DFT results

PET-OMAD-S (machine-learned potential) run on rhombohedral Bi2Hg4Sr (space group R-3m, No. 166) finished: V/N = 28.7 Å³/atom
r2SCAN+D3(BJ) run on ordered GaTe0.5Se0.5, 2D slab, bilayer, 0° twist, Se at the hollow site finished: cell length a = 3.917 Å, average nearest-neighbour interatomic distance = 2.496 Å, thickness between the outermost atoms = 13.12 Å, centre-to-centre interlayer spacing = 8.275 Å
HSE06+D3(BJ) run on orthorhombic GeSSe (space group Pmmn, No. 59), SL with (m, n) = (4, 4) finished: theoretical band gap = 1.03 eV
PET-OMat-S (machine-learned potential) run on tetragonal Co2PtTi (space group P4/mmm, No. 123) finished: Hill shear modulus = 119.5 GPa, Young's modulus (Voigt–Reuss–Hill average) = 295.6 GPa, C11 = 308.6 GPa, C12 = 148.8 GPa, C13 = 128.5 GPa, C33 = 264.6 GPa
PET-OMat-S (machine-learned potential) run on orthorhombic LaNi2Pb (space group Pmma, No. 51) finished: Debye temperature Θ_D from the average sound velocity = 185.9 K
GGA-PBEsol run on tetragonal AlGaNb2Zr2 (space group P4mm, No. 99), SL with (m, n) = (1, 1) finished: spectral reflectance at 589 nm = 49.51 %, 589 nm refractive index = 3.245, extinction coefficient k at 589 nm = 2.772, 193 nm refractive index = 1.591, extinction coefficient k at 193 nm = 2.049
r²SCAN run on orthorhombic Al2CoFe2Ga2 (space group Cmm2, No. 35), SL with (m, n) = (2, 2) finished: mass per unit volume = 6.743 g/cc, average nearest-neighbour interatomic distance = 2.431 Å, cell length a = 5.682 Å, b lattice parameter = 7.936 Å, c lattice constant = 7.953 Å, average distance between Al and its 6 nearest neighbours = 2.447 Å
MS-B86bl run on orthorhombic Ta4VW (space group Pmmm, No. 47), SL with (m, n) = (2, 2) finished: DOS within ~0.4 eV of E_F = 1.223 states/eV per atom
EV93 run on CoSe, 2D slab, bilayer, 0° twist, Se at the hollow site finished: DOS within ~0.2 eV of E_F = 0.921 states/eV per atom
SCAN run on tetragonal Ag2HgPd4Zn (space group P4/mmm, No. 123), SL with (m, n) = (1, 1) finished: enthalpy of formation = -0.22 eV per atom
LDA run on chalcopyrite BCuSe2 (space group I-42d, No. 122) finished: enthalpy of formation = -0.13 eV per atom
GGA-PBEsol run on tetragonal O4RuW (space group P-42_1m, No. 113), SL with (m, n) = (2, 2) finished: enthalpy of formation = -1.69 eV per atom
GGA-PBEsol run on KNaNb2O6 (space group P4mm), 1 + 1 superlattice (remark: doubtful: two programs disagree under PBEsol) finished: strong-absorption edge at α = 10 × 10⁴ cm⁻¹ = 2.626 eV
GGA-PBEsol run on orthorhombic Eu2GeSi3Zn4 (space group Amm2, No. 38) finished: DOS within ~0.4 eV of E_F = 0.678 states/eV per atom, spin polarization P close to the Fermi level = 58.81 %, maximum local spin moment = 6.773 μ_B
MVS run on hexagonal LaNi (space group P6_3/mmc, No. 194) finished: DOS within ~0.4 eV of E_F = 0.954 states/eV per atom
MACE-MPA-0 (machine-learned potential) run on orthorhombic BaCuO3Sr (space group Pmmn, No. 59), SL with (m, n) = (2, 2) finished: enthalpy of formation = -2.14 eV per atom
GGA-PBEsol run on tetragonal CdMg4Ti2Zn (space group P4/mmm, No. 123), SL with (m, n) = (1, 1) (remark: not the ground state; doubtful) finished: V/N = 18.5 Å³/atom
SevenNet-l3i5 (machine-learned potential) run on rhombohedral AgAuC2O6 (space group R-3, No. 148), SL with (m, n) = (1, 1) finished: enthalpy of formation = -0.77 eV per atom
r²SCAN run on tetragonal AgTi4 (space group I4/mmm, No. 139) finished: enthalpy of formation = 0.01 eV per atom
LDA run on orthorhombic Ir10TaTi (space group Pmmm, No. 47), SL with (m, n) = (1, 1) (remark: doubtful: it includes the strain energy of another functional's geometry) finished: enthalpy of formation = -0.43 eV per atom
GGA-PBEsol run on monoclinic Au2Ba2GaSn (space group P2_1/c, No. 14), SL with (m, n) = (2, 2) finished: V/N = 26.2 Å³/atom
HSE run on antifluorite CMg2 finished: enthalpy of formation = 0.21 eV per atom
GGA-PBEsol run on orthorhombic NiSi (space group Pmmn, No. 59) finished: cell length a = 2.964 Å, b lattice parameter = 3.264 Å, c lattice constant = 4.673 Å, mass per unit volume = 6.376 g/cc, average nearest-neighbour interatomic distance = 2.333 Å, average distance between Ni and its 10 nearest neighbours = 2.474 Å; vs experimental value: a = 3.027 Å (powder XRD, on the paper's own axes); NiSi (B31 (MnP type), Pnma): density = 5.86 g/cm³
HSE run on hexagonal BaPb2Rh3 (space group P6/mmm, No. 191) finished: DOS within ~0.4 eV of E_F = 0.324 states/eV per atom